Simulation summary

Q: What does DFT-PBE give for HfTa₄B₄C [Immm]?
A: The volume per atom is 11.7 Å3/atom.

In experiments on AgNbO3 (Pbcm), the volume is 12.15 Å³/atom (292 K, diffraction).
Task: estimate the DFT (r2SCAN) result for AgNbO₃ [P-62m].
Answer: volume per atom 14.3 Å3/atom

Task: estimate the DFT (r2SCAN) result for La₂FeGaO₆ [Amm2].
Answer: volume per atom 14.3 Å3/atom

Task: estimate the DFT-PBE result for Li2LaGaSe4 [I-42m].
Answer: volume per atom 23.2 Å3/atom

Q: What does r2SCAN+rVV10 give for LiNbN₂ [R-3m]?
A: The volume per atom is 10.3 Å3/atom.

Task: estimate the BEEF-vdW result for Zr₆FeIn₂ [P-62m].
Answer: volume per atom 21.8 Å3/atom

Q: What does r2SCAN+rVV10 give for Rb₂LuInBr₆ [Pc]?
A: The volume per atom is 35.9 Å3/atom.

Q: What does r2SCAN+rVV10 give for LuBiCd2O6 [R-3]?
A: The volume per atom is 13.5 Å3/atom.

Q: What does DFT (r2SCAN) give for Ni3SnSi2 [Cmc21]?
A: The volume per atom is 13.8 Å3/atom.

Q: What does DFT (r2SCAN) give for TiFe₂Co₅ [I4/mmm]?
A: The volume per atom is 11.7 Å3/atom.

Experiment gives InN (P63mc) a volume of 15.39 Å³/atom (diffraction).
Task: estimate the r2SCAN+rVV10 result for zinc-blende InN.
Answer: volume per atom 15.5 Å3/atom

Q: What does DFT (r2SCAN) give for PtBS₃ [R-3]?
A: The volume per atom is 17.7 Å3/atom.